r2SCAN run on Co₂FeS₄ (space group I4₁/amd, no. 141), Cr substitutional on Fe, 1 in every 4 substituted finished: a-axis length = 6.577 Å, c lattice constant = 9.301 Å, mean dopant-site bond length (CN = 4) = 2.155 Å, relative change in volume per atom = 1.022 %
r2SCAN run on Ga₂Mn₂Sc₂C (space group C2/m, no. 12) finished: a-axis length = 10.40 Å, b-axis lattice constant = 3.302 Å, c lattice constant = 7.005 Å, mass density = 5.797 g/cm³, average nearest-neighbor distance ⟨d_NN⟩ = 2.139 Å, conventional unit cell angle β = 123.3 °
r2SCAN run on AlMo₂N (space group P6₃/mmc, no. 194), P substitutional on N, 25% P-doped finished: a-axis length = 2.860 Å, c lattice constant = 14.97 Å, mean dopant-site bond length (CN = 6) = 2.489 Å, relative change in volume per atom = 3.979 %
r2SCAN run on YAB (Al₃YB₄O₁₂) (space group R32, no. 155), In substitutional on Al, 1 in every 6 substituted finished: a-axis length = 9.377 Å, c lattice constant = 7.389 Å, mean dopant-site bond length (CN = 6) = 2.109 Å, relative change in volume per atom = 4.101 %
r²SCAN+D3(BJ) run on SnHfSe₄ (space group P-3m1, no. 164), Ga substitutional on Sn, 1 in every 6 substituted finished: a-axis length = 3.762 Å, c lattice constant = 24.77 Å, mean dopant-site bond length (CN = 6) = 2.614 Å, relative change in volume per atom = -1.668 %
HSE06 run on Bi2Ge2O7 (space group C2/m) finished: a-axis length = 7.279 Å, b-axis lattice constant = 9.306 Å, c lattice constant = 4.927 Å, mass density = 6.827 g/cm³, average nearest-neighbor distance ⟨d_NN⟩ = 1.846 Å, conventional unit cell angle β = 100.2 °
r2SCAN run on NiPdSr₆ (space group P-31c, no. 163), Pt substitutional on Pd, 1 in every 4 substituted finished: a-axis length = 7.369 Å, c lattice constant = 14.35 Å, mean dopant-site bond length (CN = 6) = 3.011 Å, relative change in volume per atom = -0.293 %
r2SCAN run on Ir₅La₂B₄ (space group Fmmm, no. 69), Co substitutional on Ir (site 2 of 3), 1 in every 15 substituted finished: a-axis length = 5.530 Å, b-axis lattice constant = 10.09 Å, c lattice constant = 11.32 Å, mean dopant-site bond length (CN = 4) = 2.132 Å, relative change in volume per atom = -0.832 %
HSE06 run on CuCeCsS₃ (space group Cmcm, no. 63), Rb substitutional on Cs, 25% Rb-doped finished: a-axis length = 4.041 Å, b-axis lattice constant = 15.23 Å, c lattice constant = 10.37 Å, mean dopant-site bond length (CN = 13) = 3.775 Å, relative change in volume per atom = -1.190 %
r2SCAN run on Na2TiGeO5 (space group P4/nmm) finished: a-axis length = 6.643 Å, c lattice constant = 5.143 Å; vs lab value: a = 6.658, c = 5.161 Å (diffraction)
r2SCAN run on AlTiSr₂O₆ (space group Fm-3m, no. 225) finished: a-axis length = 7.703 Å
r2SCAN run on chalcopyrite CdSiAs₂ (space group I-42d, no. 122), S substitutional on As, 1 in every 16 substituted finished: a-axis length = 5.909 Å, c lattice constant = 10.98 Å, mean dopant-site bond length (CN = 4) = 2.526 Å, relative change in volume per atom = 0.030 %
PBEsol run on Au6GeBi2 (space group P-3), Mn substituting for Bi, 1 in 6 finished: a-axis length = 5.771 Å, c lattice constant = 6.250 Å, mean dopant-site bond length (CN = 18) = 3.496 Å, relative change in volume per atom = -0.754 %
r²SCAN+D3(BJ) run on NbHfTe₄ (space group P-3m1, no. 164) finished: a-axis length = 3.825 Å, c lattice constant = 13.59 Å
HSE06 run on anatase TiO₂ (space group I4₁/amd, no. 141) finished: a-axis length = 3.760 Å, c lattice constant = 9.588 Å, mass density = 3.913 g/cm³, average nearest-neighbor distance ⟨d_NN⟩ = 1.926 Å, shortest interatomic contact = 1.926 Å; vs lab value: a = 3.785, c = 9.514 Å (anatase), density = 3.8 g/cm³ (anatase, specific gravity)
r2SCAN run on Ag₂PdF₅ (space group P-1, no. 2) finished: a-axis length = 5.470 Å, b-axis lattice constant = 6.101 Å, c lattice constant = 8.274 Å